[HSE06@PBE] Cd2MgTe4Zn [#25], SL with (m, n) = (2, 2): calculated band gap = 2.0 eV
[hybrid DFT (HSE06)] Sb2Te3, ultrathin sheet, bilayer, 180° twist, Te on top of Te: ionization potential = 5.0 eV
[PBE+D3(BJ)] S2W [#194]: volume = 17 Å3/atom [lab value: volume = 17.68 Å³/atom (diffraction)]
[DFT-PBEsol] α-MoSi2: density of electronic states g(E) within roughly 0.4 eV on either side of the Fermi level = 0.122 states/eV per atom
[DFT (r2SCAN)] O4VW [#30]: magnetization M = 0.5 μ_B/atom
[DFT (r2SCAN)] CdNiS2 [P3m1]: magnetization M = 0.4 μ_B/atom
[LDA+U] Cr2Se2Te, sheet (remark: doubtful): E_vac − EF = 5.8 eV
[DFT-PBEsol] AlGaIn2O6 [#164], SL with (m, n) = (2, 2): volume = 11 Å3/atom
[PBE+D3] In2SbBi [R3m]: calculated band gap = 0.0 eV
[DFT (r2SCAN)] MnCuCdAl [P4mm]: density of electronic states g(E) within roughly 0.4 eV on either side of the Fermi level = 0.384 states/eV per atom, spin polarization near the Fermi level = -20.60 %, maximum spin magnetic moment on a single atom = 3.197 μ_B
[DFT (LDA)] BiSbSnTe4, ultrathin sheet, parallel bilayer, Te-on-Bi stacking: adhesion energy between the two layers = 0.279 J/m2
[HSE06@PBE] Br3I3MgSn2 [#157], SL with (m, n) = (1, 1): calculated band gap = 2.2 eV
[DFT-PBEsol] Ga2PAs [Cm]: formation energy from the elements = -0.3 eV atom⁻¹
[PW91] Se2Ti [#122]: calculated band gap = 1.2 eV [lab value: Se2Ti (1T, normal state (1x1x1), P-3m1): band gap = 0.08 eV (300 K, ARPES)]
[PET-OMat-S+D3(BJ) (machine-learned potential)] ordered Hf0.5Zr0.5S2 [#164], SL with (m, n) = (4, 4): volume = 22 Å3/atom
[DFT-PBE] CsCl-type ClRb: calculated band gap = 4.8 eV [lab value: ClRb (Fm-3m): band gap = 8.3 eV]
[MS2] Ti5Nb [Cm] (remark: doubtful: it includes the strain energy of another functional's geometry): formation energy from the elements = 0.1 eV atom⁻¹
[vdW-DF-cx] AlGaInO6Sc [#146], SL with (m, n) = (1, 1) (remark: doubtful: it includes the strain energy of another functional's geometry): formation energy from the elements = -2.6 eV atom⁻¹
[optB88-vdW] 2H-Se2W [#194]: effective mass of electrons = 0.54 mₑ
[DFT-PBE] Ag2AuCuPd2Sn2 [#6], SL with (m, n) = (2, 2) (remark: doubtful: it includes the strain energy of another functional's geometry): formation energy from the elements = -0.2 eV atom⁻¹
[r²SCAN+D3(BJ)] MoNbSe4 [#8]: average bond length from Se to its 3 closest atoms = 2.560 Å
[MACE-MPA-0 (machine-learned potential)] Co2Ni2Si3Ge [Pm]: formation energy from the elements = -0.5 eV atom⁻¹
[DFT (LDA)] Sn2Ge2TeSSe2 [Pm], 1 + 1 superlattice: directionally averaged hole effective mass (harmonic mean) = 0.409 mₑ
[DFT-PBEsol] ordered In0.5Ga0.5N [#26]: volume = 13 Å3/atom
[DFT (r2SCAN)] Al2As2Ga2PSb [#8], SL with (m, n) = (2, 2): formation energy from the elements = -0.4 eV atom⁻¹
[HSE03] AsFeGaO6Sb [#146], SL with (m, n) = (1, 1) (remark: not the ground state): calculated band gap = 2.7 eV
[PBE0@PBE] GaInSeTe, ultrathin sheet, bilayer, parallel stacking, Se above a hollow site (remark: doubtful): E_vac − E_CBM = 4.1 eV
[DFT-PBEsol] vacancy-ordered double perovskite Cl6Cs2W: formation energy from the elements = -1.5 eV atom⁻¹ [lab value: formation enthalpy = -1446 kJ/mol (298 K, combustion calorimetry)]
[DFT (r2SCAN)] NaCl-type CdTe (remark: doubtful): density of electronic states g(E) within roughly 0.4 eV on either side of the Fermi level = 0.282 states/eV per atom
[DFT-PBE] CoNiGeSi [P21/m], 1 + 1 superlattice: volume = 13 Å3/atom
[DFT-PBEsol] ZrTiSi2N4O2 [P1], 1 + 1 superlattice: volume = 14 Å3/atom
[hybrid DFT (HSE06)] GeS4Sb2, ultrathin sheet (remark: doubtful): E_vac − E_CBM = 4.8 eV